M06-HF run on AgAuIn2Te4 (#121) finished: computed smallest direct gap = 5.055 eV
EAM (force field) run on AuAg6 (#166) finished: volume = 17.5 Å³/atom
HSE06+D3 run on C18H4Cl4N4S4 (P-1) finished: computed smallest direct gap = 2.132 eV
hybrid DFT (HSE06) run on ordered Hg0.6Zn0.4Se (#8), +2% uniaxial strain along [100] finished: computed band gap = 0.57 eV
DFT-PBEsol run on ordered In0.2Ga0.8P0.6Sb0.4 (#44), -0.8% uniaxial strain along [001] (remark: doubtful: the gap is so narrow that the bands may be crossed or inverted) finished: computed smallest direct gap = 0.081 eV
DFT-PBEsol run on UNCl (#129), +2% uniaxial strain along [001] finished: lattice constant a = 3.799 Å, lattice constant c = 7.109 Å, density = 9.304 g/cm³, mean distance to the nearest neighbour = 2.503 Å, shortest distance from Cl to its first shell of neighbours = 3.059 Å, longest distance from Cl to its first shell of neighbours = 3.328 Å; vs expt.: unstrained UNCl (P4/nmm): a = 3.979, c = 6.811 Å (diffraction)
WC run on ScNiCr2O6 (#146), -3.6% uniaxial strain along [11-20] finished: net moment = 0.30 μB/atom
r2SCAN+D3(BJ) run on ε-TeI4, +2.4% biaxial strain in the (001) plane, other dimensions held finished: hole mass (harmonic mean over directions) = 1.305 m_e, energy relative to the unstrained cell = 2.968 meV/atom, mean in-plane stress, positive in tension = 0.437 GPa